hybrid DFT (HSE06) predicts that a (100)-oriented surface of ordered MgSn₀.₅Si₀.₅As₂ (I4̄) (15.0 Å thick film) has a theoretical Eg of 1.60 eV.
DFT (r2SCAN) predicts that Ti substituting for V in VPd6In (P4/mmm) (1 in 4) (remark: doubtful) has a DOS near EF (about ±0.4 eV) of 0.625 states/eV per atom, a spin polarisation of the electronic states near the Fermi level of 4.24 %, a net spin magnetization integrated over the cell of 2.054 μ_B and a largest atomic spin magnetic moment of 1.570 μ_B.
r2SCAN+rVV10 predicts that a (100)-oriented surface of GeO₂ (Pnma) (9.7 Å thick film) has a theoretical Eg^dir of 3.427 eV. In experiments on bulk GeO2 (rutile, P42/mnm), the band gap is 4.6 eV.
DFT (LDA) predicts that the (110) surface of UNi2Sn (Fm-3m) (4.5 Å film) (remark: doubtful: it includes the strain energy of another functional's geometry) has a surface formation energy of 1.67 J/m².
AM05 gives CoFeSi (P6̄2m) a DOS near EF (about ±0.4 eV) of 0.949 states/eV per atom, a spin polarisation of the electronic states near the Fermi level of -54.52 % and a largest atomic spin magnetic moment of 2.279 μ_B.
DFT (r2SCAN) gives a neutral Ag-on-Cu antisite (12-fold site) in Ag2Cu (P-3m1) (36-atom cell) a DOS near EF (about ±0.4 eV) of 0.267 states/eV per atom.
r2SCAN+D3(BJ) gives Nb₃Ti₄ (I4/mmm) a formation enthalpy of 0.06 eV per atom.
DFT (r2SCAN) gives As substituting for Ti in TiSi2 (P3212) (1 in 9) a DOS near EF (about ±0.4 eV) of 0.386 states/eV per atom.
r2SCAN+SOC gives the (110) surface of CuSn2 (Fm-3m) (11.3 Å film) an E_vac − EF of 4.38 eV.
DFT (PBEsol) gives a Pb substitutional on Sn (Pb(Sn)) in AlSc₆Sn (P4/mmm) (on 1 of 4 sublattice sites) a substitution energy E_sub of 0.64 eV.
DFT (LDA) predicts that a (110)-oriented surface of Cu₂Sc₂Sn (Cmmm) (3.9 Å thick film) has an E_vac − EF of 3.79 eV.
DFT (PBEsol) gives a (001)-oriented surface of CoGa₂Ti (Cmcm) (12.3 Å thick film) an E_vac − EF of 4.34 eV.
DFT (r2SCAN) gives a neutral Te-site vacancy (V(Te)) (site 1 of 2) in IrLa₄PdTe₂ (P2/m) (32-atom simulation cell) a mean radial shift ⟨Δr⟩ of the defect's first neighbours (negative if inward) of 0.038 angstrom and a maximum displacement of a host atom from its unrelaxed position of 0.053 angstrom.
AM05 gives a neutral Sr vacancy in SrNbO3 (I4/mcm) (40-atom cell, from the pure elements) (remark: doubtful: it includes the strain energy of another functional's geometry) an E_f of 1.88 eV.
HISS gives a nanosheet of TeTi (P4/nmm) (number of layers: 1) a theoretical Eg of 0.00 eV.
PET-MAD-S 1.6 (machine-learned potential) predicts that AsS₅Sc₃Y₃ (Cm) has a modulus of rigidity (Hill average) of 49.81 GPa, a modulus of elasticity (Hill average) of 126.1 GPa, a highest phonon frequency at q = 0 for the cell used in the calculation of 306.5 cm^-1, an excess enthalpy over a mechanical mixture of C2/m Sc₆AsS₅ and C2/m Y₆AsS₅ of 19.55 meV/atom, a Poisson's ratio νH in the Hill approximation of 0.266 and a longitudinal sound speed in the polycrystalline material of 5.950 km s⁻¹.
DFT (r2SCAN) gives a (100)-oriented surface of Ba₂CrFO₃ (P4/nmm) (7.9 Å thick film) a surface formation energy of 0.90 J/m².
r2SCAN+rVV10 predicts that a (100)-oriented surface of Pd₂Sc₃ (P4/mbm) (10.9 Å thick film) (remark: doubtful: it includes the strain energy of another functional's geometry) has a surface formation energy of 1.69 J/m².
r2SCAN+rVV10 predicts that CuNi₂Sn (Pmmm) has an atomic volume of 12.8 Å³/atom. When CuNi2Sn (Fm-3m) is measured, the volume is 13.05 Å³/atom (diffraction).
PBEsol+SOC gives a (100)-oriented surface of Ge₂Rh₂Tb (I4/mmm) (8.2 Å thick film) a net magnetization of 1.14 μB/atom.
DFT (LDA) predicts that Ag₃Al₅Cu₂ (Cm) has a DOS near EF (about ±0.4 eV) of 0.273 states/eV per atom.
r2SCAN+SOC predicts that a Bi substitutional on Sb (Bi(Sb)) (4-fold site) in Ba₂Cu₄GeSb₃ (C222) (on 1 of 9 sublattice sites) has a DOS near EF (about ±0.4 eV) of 0.342 states/eV per atom.
PET-OMat-S (machine-learned potential) predicts that Au₂Cd₃Pt (P4/mmm) has an atomic volume of 18.8 Å³/atom.
hybrid DFT (HSE06) gives a slab cut parallel to the (110) plane of MgPd₂Sc₃ (thickness of about 12 Å, with substitution of the outermost Mg by Zn) a DOS near EF (about ±0.2 eV) of 0.581 states/eV per atom.